First-principles data

When unstrained Mo3Te4 (hR15, R-3) is measured, the band gap is 0 eV (a metal, no gap). Mo3Te4 (space group R-3) (-0.8% (11-20) biaxial strain) was studied in HSE, where its theoretical electronic band gap equals 0.00 eV.
Within HISS, AlSnGaNi2 (space group Cm) is found to have a N(E) within ~0.4 eV of EF of 0.170 states/eV per atom.
Al4Au3Ru (space group P4/mmm) was studied in PBEsol+DMFT, where its max. long-lived d moment (PM state) equals 0.189 μB, its largest instantaneous d-electron local moment equals 1.375 μB and its quasi-particle mass in units of the bare band mass equals 1.127.
Within LDA, SnNiRu2 (space group P4/mmm) is found to have a C13 of 216.6 GPa, a C33 of 322.3 GPa, a C44 of 177.7 GPa, a νH of 0.307, a speed of sound (longitudinal, polycrystalline) of 5.902 km s⁻¹ and a transverse elastic wave velocity in the polycrystal of 3.115 km s⁻¹.
ZnCrTa2 (space group P4/mmm) was studied in MACE-MPA-0 (machine-learned potential), where its Voigt–Reuss–Hill shear modulus equals 44.80 GPa, its Young's modulus E in the Hill approximation equals 121.2 GPa, its C11 equals 228.7 GPa, its C12 equals 121.1 GPa, its C13 equals 127.3 GPa and its C33 equals 125.0 GPa.
Mo2Hf3Se9Te (space group P3m1) was studied in r2SCAN+rVV10, where its heat of formation equals -1.03 eV/atom.
Mg2AuInS4 (space group I-42m) (+2% biaxial strain in the (001) plane) was studied in r²SCAN, where its average electron effective mass equals 0.20 m_e.
SrZnC2O6 (space group R-3) was studied in r2SCAN+D3(BJ)-ATM, where its average electron effective mass equals 0.93 m_e.
Measurements on Cr3Te4 (C2/m) find an ordered moment of 2.68 μB (monoclinic, single crystal, for Cr, 3 K, field-dependent magnetization M(H)). Cr3Te4 (space group C2/m) was studied in r²SCAN, where its N(E) within ~0.2 eV of EF equals 0.277 states/eV per atom, its near-EF spin polarization equals 96.66 % and its max. atomic spin moment ms equals 3.572 μB.
Within GGA-PBEsol, Pt3Fe8Mn (space group P2/m) (remark: not the ground state) is found to have a V/N of 12.5 Å3/atom.
Ni2CoFe (space group Pmm2) was studied in EAM (force field), where its V/N equals 11.2 Å3/atom.
ZrMgLi2SeS3 (space group Pm) was studied in vdW-DF-cx, where its hole effective mass mh* harmonically averaged over directions equals 0.696 m_e.
Sr4GeTeSe4 (space group I4/m) (on the lattice of Ca4GeTeSe4) was studied in HSE, where its theoretical minimum direct band gap equals 1.941 eV.
Sc4AsS4 (space group C2/m) was studied in vdW-DF3-opt2, where its theoretical electronic band gap equals 0.00 eV.
MoTa (space group C2/m) was studied in PBEsol+DMFT, where its max. long-lived d moment (PM state) equals 0.053 μB, its largest instantaneous d-electron local moment equals 1.733 μB and its quasi-particle mass in units of the bare band mass equals 1.041.
CdSn4Se2Te3 (space group R3m) was studied in HSE, where its theoretical minimum direct band gap equals 0.461 eV.
Sn6Ru5Mn (space group C2/m) was studied in SevenNet-l3i5 (machine-learned potential), where its heat of formation equals -0.13 eV/atom.
Within GGA-PBEsol, Ca2SrAl2As4 (space group C2/m) is found to have a calculated density of 3.994 g cm⁻³, a ⟨dNN⟩ of 2.657 Å, a cell length a of 15.58 Å, a lattice parameter b of 4.027 Å, a lattice parameter c of 7.363 Å and a lattice angle β of the conventional cell of 110.2 deg.
Within r²SCAN, Cu5Ag6Co (space group Immm) (fixed CoPt6Cu5 cell) is found to have a ⟨dNN⟩ of 2.633 Å and a mean Ag-site bond distance (CN = 12) of 2.676 Å.
Measurements on unstrained Si (phase not stated) find an electron mass of 0.19 m_e (light electrons (smaller of two masses)). open-framework elemental silicon (Si24) (space group Cmcm) (uniaxial [001] strain of +1.6%) was studied in MS0, where its average electron effective mass equals 0.32 m_e.
Within rev-vdW-DF2, ZrHfSe2Te2 (space group P-3m1) (+1% equibiaxial strain in (0001), other strain components zero) is found to have a theoretical electronic band gap of 0.00 eV.
Al5NiCoTa (space group Pmm2) was studied in r²SCAN, where its bulk elastic modulus equals 151 GPa.
Within rVV10, Mo3ReSSe7 (space group P3m1) is found to have a N(E) within ~0.4 eV of EF of 0.349 states/eV per atom, a near-EF spin polarization of 12.64 % and a max. atomic spin moment ms of 0.353 μB.
Within r²SCAN, Mn3P (space group I-4) (uniaxial [001] strain of -1.6%) (remark: doubtful) is found to have a strain energy of 2.305 meV per atom and a σ_uniaxial (tensile > 0) of -3.616 GPa.
Within GGA-PBEsol, BiCrS2 (space group C2/m) (remark: doubtful: it relaxed to a cell whose proportions differ from the given one's by over 8%) is found to have a bulk elastic modulus of 79 GPa.
TaTiO4 (space group C2/m) was studied in CHGNet 0.3.0 (machine-learned potential), where its lowest optical phonon frequency at Γ (imaginary shown as negative) equals 68.36 cm-1.
AlInCu2Se4 (space group Fmm2) was studied in GGA-PBEsol (remark: doubtful: the gap is so narrow that the bands may be crossed or inverted), where its theoretical electronic band gap equals 0.06 eV.
Within optPBE-vdW, In2Ga3As3Sb2 (space group R3m) is found to have a heat of formation of -0.18 eV/atom.
CaOsCoC2 (space group I-4m2) was studied in PBEsol+SOC, where its N(E) within ~0.2 eV of EF equals 0.435 states/eV per atom.
Within optB88-vdW, V2OH2F2 (space group C2/c) (sheared by +3.6% between the [010] and [001] axes) (remark: doubtful) is found to have an average electron effective mass of 2.35 m_e.
Na3VTe4 (space group R3m) (at 3 GPa) was studied in GGA-PBEsol, where its V/N equals 26.2 Å3/atom.
Within LAK, FeWV (space group P4/nmm) (remark: doubtful) is found to have a heat of formation of -0.05 eV/atom.